compound & symmetry & functional & atomic volume [Å³/atom] & measured \\
\hline
TmVO4 & I41/a & PET-OMat-S (machine-learned potential) & 12 & TmVO4 (I41/amd): volume 12.66 Å³/atom (diffraction) \\
CoMg$_2$In$_2$ & P4/mmm & PBEsol & 23 & - \\
BaAgBi & P4/nmm & r²SCAN+D3(BJ)-ATM & 33 & BaAgBi (P63/mmc): volume 32.17 Å³/atom (293 K, diffraction) \\
Fe$_3$Ga$_2$Si$_4$ & Cmcm & r2SCAN & 12 & - \\
Ag$_3$Te$_2$ & P$\bar{4}$2$_1$m & r2SCAN & 26 & - \\
Hg$_2$ZnSTe$_2$ & P3m1 & r2SCAN & 30 & - \\
AgCa$_{2}$N & #63 & PBEsol & 20 & - \\
Pd$_3$InSn$_2$ & Cmcm & PET-OMAD-S (machine-learned potential) & 20 & - \\
bct tin & I4/mmm & PET-MAD-S 1.6 (machine-learned potential) & 27 & volume 29.51 Å³/atom (diffraction) \\
HfNiSi2 & P21/m & HSE06 & 14 & - \\
TiTaWAl & F-43m & EAM (force field) & 18 & - \\
ordered In$_{0.5}$Ga$_{0.5}$Se & Imm2 & HSE06+D3 & 28 & - \\
Ca$_2$CdAsBi & Cmc2$_1$ & MACE-MPA-0+D3(BJ) (machine-learned potential) & 27 & - \\
CoPtSi$_2$ & P2$_1$ & MACE-MPA-0 (machine-learned potential) & 13 & - \\
CaPtP & Pmc21 & PBEsol & 19 & - \\
V$_3$Ru & Fm$\bar{3}$m & r²SCAN+SOC & 13 & - \\
AgCu$_4$ & P4/mmm & r2SCAN & 13 & - \\
Sc$_6$AgTe$_2$ & P$\bar{6}$2m & PBEsol & 22 & Sc6AgTe2 (Pnma): volume 23.34 Å³/atom (diffraction) \\
SrCoTeO$_5$ & C2/c & PBEsol & 14 & - \\
Sr$_4$As$_2$ClBr & P2/m & PBEsol & 31 & - \\
SiGe$_2$ & C222$_1$ & Tersoff (force field) & 20 & - \\
In$_2$Ga$_2$AlAs$_5$ & I$\bar{4}$m2 & PET-OMAD-S (machine-learned potential) & 25 & - \\
Sr$_2$CuSb & I4/mmm & r2SCAN & 30 & - \\
FeCoNi$_3$ & Cmcm & PBEsol & 11 & - \\
Cu3AsSe4 & Pmn21 & r2SCAN & 21 & - \\
ordered NbW$_{0.5}$Mo$_{0.5}$ & F$\bar{4}$3m & PBEsol & 16 & - \\
CaGe$_4$O$_9$ & C2 & rigid-ion Morse (force field) & 13 & - \\
ordered Sn$_{1.5}$Ge$_{2.5}$C & Imm2 & r2SCAN & 21 & - \\
Ba$_2$MgBi$_2$ & Cmc2$_1$ & PBEsol & 39 & - \\
LiCu$_2$GaS$_4$ & Fmm2 & PET-OMat-S (machine-learned potential) & 19 & - \\
FeCoSb$_4$ & P2/m & PET-OMat-S (machine-learned potential) & 20 & - \\
K$_2$SbBr$_5$ & C2 & PET-OMAD-S (machine-learned potential) & 41 & - \\